Calculated properties

Crystal & Space group & Case & Theory & Remark & Maximum zone-center phonon frequency (no LO-TO splitting) [cm^-1] & observed \\
\hline
wadsleyite (Mg2SiO4) & Imma & - & PBEsol & without LO-TO splitting & 920 & Mg2SiO4 (spinel, Fd-3m): highest zone-centre phonon = 837 cm⁻¹ (powder, micro-Raman) \\
ScSb₂Se₂S₂Br & C2/m & - & r²SCAN+D3(BJ) & without LO-TO splitting & 296 & - \\
gallium dibromide & C2/m & - & LDA & doubtful: it relaxed to a cell whose proportions differ from the given one's by over 8%; without LO-TO splitting & 313 & - \\
SrMg3SnN4 & Cm & +2.25% biaxial strain in the (001) plane, other dimensions held & HSE06 & without LO-TO splitting & 703 & - \\
Ta₅V & Cmmm & ε_biax = +0.75% in the (010) plane & PBEsol & without LO-TO splitting & 215 & - \\
RhPt₃ & P4/mmm & - & PBEsol & without LO-TO splitting & 213 & - \\
K3RbGe2As4 & Cm & +2% uniaxial strain along [100], other dimensions held & PBEsol & without LO-TO splitting & 267 & - \\
ordered InP₀.₂As₀.₈ & I4̄m2 & ε_biax = +2.4% in the (001) plane & SevenNet-l3i5+D3(BJ) (machine-learned potential) & without LO-TO splitting & 313 & - \\